{"formula": "cubic BAs", "case": "under uniaxial strain of +3% in the [001] direction, other dimensions fixed", "xc": "PBEsol+D3", "remark": "without LO-TO splitting", "highest optical phonon frequency at Γ [cm-1]": 682, "observed": "unstrained BAs (zinc blende, F-43m): highest zone-centre phonon = 698 cm⁻¹ (single crystal, 294 K, Raman spectroscopy)"}
{"formula": "CuInAg", "sg": "P21/m", "case": "using the CuInSn cell parameters", "xc": "HSE06", "density of states N(E) averaged over approximately EF ± 0.2 eV [states/eV per atom]": 0.299}
{"formula": "CsMg4Bi3", "sg": "P4/mmm", "xc": "PBEsol", "remark": "without LO-TO splitting", "highest optical phonon frequency at Γ [cm-1]": 255}
{"formula": "Cs4Sn3PbSb4", "sg": "P3m1", "xc": "r2SCANh", "calculated minimum direct energy gap [eV]": 0.632}
{"formula": "Cd7S4TeSe2", "sg": "Cm", "xc": "r2SCAN+D4", "directionally averaged hole effective mass (harmonic mean) [m_0]": 0.384}
{"formula": "ScAg4Al", "sg": "F-43m", "xc": "HSE06", "calculated electronic band gap [eV]": 0.00}
{"formula": "4H-SiC", "case": "-0.5% biaxial strain parallel to (10-10)", "xc": "r2SCAN", "calculated electronic band gap [eV]": 2.59, "observed": "unstrained SiC (4H, P63mc): band gap = 3.3 eV (indirect)"}
{"formula": "SrCa4CdTe6", "sg": "C2/m", "xc": "rev-vdW-DF2", "directionally averaged hole effective mass (harmonic mean) [m_0]": 0.290}